Computed values

At the PBE level, trigonal ZnCdSSe in P3m1 shows a volume of 24.8 Å3/atom.

At the PBEsol level, Eu2GaAl3 in R-3m (-0.75% biaxial strain in the (0001) plane) shows a cell parameter a of 5.533 Å, a unit cell dimension c of 13.84 Å, a density of 6.171 g/cc, a ⟨d<sub>NN</sub>⟩ of 2.932 Å, a distance from europium to the closest atom in its first coordination shell of 3.243 Å and a longest Eu bond length in the first coordination shell of 3.495 Å.

In experiments on Ga4PAs3 (alloy, F-43m), the band gap is 1.72 eV (film, photoluminescence). At the PBE0@PBE level, orthorhombic Ga<sub>4</sub>PAs<sub>3</sub> in Amm2 shows a theoretical energy band gap of 2.28 eV.

According to SevenNet-0 (machine-learned potential), MgZn3O4 in Pmc21 (Pmc21 order with 33% unlike pairs) has a formation energy from the elements of -1.77 eV per atom.